Simulation summary

According to DFT (PBEsol), V2Si (P63/mmc) has a volume of 12.7 Å³/atom.

At the DFT (PBE) level, Sc2B3As5 (Fmm2) (at 0.5 GPa) shows a density of states within about 0.2 eV of the Fermi level of 0.355 states/eV per atom.

At the HSE06@PBE level, ZnCdTeSe (R3m) (+3.6% shear strain between [1-100] and [0001]) shows a calculated band gap of 1.53 eV.

At the DFT (PBEsol) level, Cu6RhIr (P-6m2) (at 12 GPa) shows a change in volume of -5.156 %.

According to vdW-DF-cx, Zn5MgO6 (R3) (remark: doubtful: it includes the strain energy of another functional's geometry) has a formation energy of -1.90 eV/atom.

According to DFT-LDA, BSb (boron antimonide) (P6_3/mmc) has a volume of 22.2 Å³/atom.

At the DFT (PBEsol) level, Fe2CaPAs (I4mm) (-3% uniaxial strain along [100]) shows a density of states within about 0.2 eV of the Fermi level of 0.516 states/eV per atom, an energy relative to the unstrained cell of 9.276 meV/atom and a uniaxial stress, positive in tension of -6.181 GPa.

According to GFN1-xTB (tight binding), a 2D sheet of MoWS4 (-1% uniaxial strain in its plane, at right angles to a shortest lattice vector) has a calculated smallest direct gap of 1.810 eV.

According to PET-OMAD-S (machine-learned potential), corderoite (Hg3S2Cl2) (I213) (at 4 GPa) has a volume of 22.8 Å³/atom. Experiment gives Hg3S2Cl2 (I213) at ambient pressure a volume of 25.52 Å³/atom (diffraction).

At the HSE06@PBE level, NaMgF3 (Pm-3m) shows a calculated smallest direct gap of 8.739 eV.

At the rSCAN level, Cd3Zn2Mg3S8 (Pm) shows a mean electron effective mass of 0.21 m_e.

At the vdW-DF-C09 level, Ni6PtMn (P4/mmm) (remark: doubtful: it includes the strain energy of another functional's geometry) shows a formation energy of -0.04 eV/atom.

According to optB88-vdW, Nb2O5 (niobium pentoxide) (P2_1/m) (+1.2% uniaxial strain along [100]) (remark: doubtful) has a mean electron effective mass of 1.00 m_e. Experiment gives unstrained Nb2O5 (phase not stated) an electron mass of 3 m_e (density-of-states).

At the AM05 level, double perovskite FeCrLa2O6 (R-3) (-1% uniaxial strain along [0001]) (remark: not the ground state) shows a net magnetic moment of 0.74 μB/atom.

According to DFT (PBEsol), Ga2AlAs3 (P3m1) has a lowest optical phonon at the zone centre (negative if imaginary) of 53.77 cm⁻¹.

According to DFT (PBE), Ni6NbTa (Pmm2) (+0.75% biaxial strain in the (100) plane) has a lattice constant a of 4.227 Å, a lattice constant b of 5.152 Å, a lattice constant c of 4.586 Å, a density of 10.41 g/cm³, a mean distance to the nearest neighbour of 2.553 Å and a shortest distance from Ta to its first shell of neighbours of 2.580 Å.